Computed values

[optB88-vdW] Pd5ScTe [P4/mmm, tetragonal], neutral C in an interstitial position, supercell size: 28 atoms: density of states within about 0.4 eV of the Fermi level = 0.456 states/eV per atom
[HSEsol] HfNTi [P3m1, trigonal]: density of states within about 0.4 eV of the Fermi level = 0.534 states/eV per atom
[r2SCAN meta-GGA] ordered Sn0.2Ge0.6Si0.2 [Cm, monoclinic], neutral Ge-on-Si antisite defect (site 2 of 2), supercell size: 30 atoms: mean outward shift of the defect site's first shell of neighbours = 0.042 Å, largest shift of a host atom = 0.043 Å
[DFT (PBEsol)] MnFe4Ni [Amm2], (010) surface, 4.2 Å film (remark: doubtful): surface energy = 2.7 J/m2
[r2SCAN meta-GGA] CoNi3Ru3 [Imm2, orthorhombic]: density of states within about 0.4 eV of the Fermi level = 1.146 states/eV per atom, spin polarisation near the Fermi level = -20.75 %, largest spin moment on one atom = 2.062 μB
[r2SCAN meta-GGA] AgAu9Mg2 [P4/mmm, tetragonal], neutral Ag-site vacancy, supercell size: 48 atoms: density of states within about 0.4 eV of the Fermi level = 0.281 states/eV per atom
[SG4] CdPb3S6Sn2 [P-1, triclinic], neutral Pb-site vacancy (site 2 of 2), supercell size: 36 atoms: theoretical gap between filled and empty levels = 0.198 eV
[r2SCAN meta-GGA] AgCuGeHgTe4 [I-4, tetragonal], neutral Ge-on-Ag antisite defect, supercell size: 32 atoms: mean outward shift of the defect site's first shell of neighbours = 0.113 Å, largest shift of a host atom = 0.336 Å
[HISS] Cd2MgS2Se(1 0 0) slab [Imm2, orthorhombic], 4.1-Å-thick slab: theoretical band gap = 3.8 eV
[r2SCAN meta-GGA] Mg5CdLa8Ge2 [I4/mmm]: volume = 30 Å³/atom
[r²SCAN+D3(BJ)] BiSbSSeTe [Pm]: electron effective mass = 0.15 m_e
[r2SCAN meta-GGA] O8P2SrV [C2/m, monoclinic]: largest spin moment on one atom = 0.861 μB
[DFT (PBEsol)] SnTi3 [Pm-3m, cubic], Ga at the Ti position, site fraction 1/24: substitution energy = -0.4 eV
[DFT (PBEsol)] W6Ag [C2/m], (110) surface, 8.1 Å film: density of states within about 0.2 eV of the Fermi level = 0.853 states/eV per atom
[DD-RSH-CAM] ordered W0.5Mo0.5Se1.25Te0.75 [Pm, monoclinic], neutral Se-site vacancy (site 1 of 5), supercell size: 24 atoms: theoretical widest gap near the Fermi level = 0.955 eV, theoretical gap between filled and empty levels = 0.955 eV
[BEEF-vdW] Mn2TiS4 [C2/m]: magnetic moment = 0.8 μB/atom
[r2SCAN meta-GGA] ordered GaP0.125As0.875 [Cm, monoclinic], Si at the Ga position (site 2 of 8), site fraction 1/16: lattice constant a = 26.08 Å, lattice constant b = 4.017 Å, lattice constant c = 6.914 Å, mean distance from the doped site to its 4 nearest neighbours = 2.404 Å, change in volume per atom = 0.594 %
[DFT (PBEsol)] CeNi2Si2 [I4/mmm, tetragonal]: lattice constant a = 3.988 Å, lattice constant c = 9.433 Å, density = 6.943 g/cm³, mean distance to the nearest neighbour = 2.455 Å, shortest distance between two atoms = 2.302 Å [experiment: a = 4.026, c = 9.556 Å (diffraction)]
[r2SCAN meta-GGA] AlGa2Pd2, (10-10) slab, film thickness ~11 Å, plane indexed on the ordered lattice, Tl replacing the outermost Ga atoms: density of states within about 0.2 eV of the Fermi level = 0.383 states/eV per atom
[DFT (PBEsol)] Co3Cr2Rh2V [C2/m, monoclinic]: density of states within about 0.4 eV of the Fermi level = 1.167 states/eV per atom, spin polarisation near the Fermi level = 18.48 %, largest spin moment on one atom = 0.797 μB, energy of mixing from VCr2Rh5 and VCr2Co5 in the I4/mmm structure = 30.69 meV/atom
[DFT (PBEsol)] ordered Mg0.25Cd0.75Te(0 1 0) slab [Cm, monoclinic], 4.6-Å-thick slab: electron affinity = 3.2 eV
[HSE06 hybrid DFT] zinc-blende HgSe: theoretical gap between filled and empty levels = 0.199 eV
[DFT (PBEsol)] CdHgGeSiP4 [I-4]: bulk modulus = 79 GPa
[GW (G0W0@PBE)] trigonal Na3InCl6 [P-31c]: theoretical band gap = 6.6 eV
[optB88-vdW] IrRh5Pt4 [P4/mmm], Au substituting for Rh (site 1 of 3), 20% Au: density of states within about 0.4 eV of the Fermi level = 1.481 states/eV per atom
[r2SCAN meta-GGA] Co7Ni4Ru [P3m1, trigonal], Ag at the Ni position (site 4 of 4), 25% Ag substitution: density of states within about 0.4 eV of the Fermi level = 0.848 states/eV per atom, spin polarisation near the Fermi level = -52.91 %, net spin moment of the cell = 15.08 μB, largest spin moment on one atom = 2.070 μB
[HSE06 hybrid DFT] Nb8Pd [I4/mmm, tetragonal]: density of states within about 0.4 eV of the Fermi level = 0.719 states/eV per atom
[DFT (PBEsol)] CaPPt [P213, cubic]: lowest optical phonon at the zone centre (negative if imaginary) = 68.12 cm⁻¹
[r2SCAN meta-GGA] Ag2BBaSe4 [I-42m, tetragonal], Al at the B position, site fraction 1/4: density of states within about 0.4 eV of the Fermi level = 0.339 states/eV per atom
[DFT-LDA] ordered Ba0.5Sr0.5(10-10) slab [P-3m1, trigonal], 14.7-Å-thick slab (remark: doubtful: it includes the strain energy of another functional's geometry): surface energy = 0.4 J/m2
[r2SCAN meta-GGA] VMoSi2Ge2 [Aem2]: density = 6.953 g/cm³, mean distance to the nearest neighbour = 2.598 Å, lattice constant a = 9.117 Å, lattice constant b = 4.566 Å, lattice constant c = 7.994 Å, mean distance from Ge to its 10 nearest neighbours = 2.653 Å
[DFT (PBEsol)] InMgSc2 [Cmcm, orthorhombic], neutral Mg-site vacancy, supercell size: 32 atoms: density of states within about 0.4 eV of the Fermi level = 0.869 states/eV per atom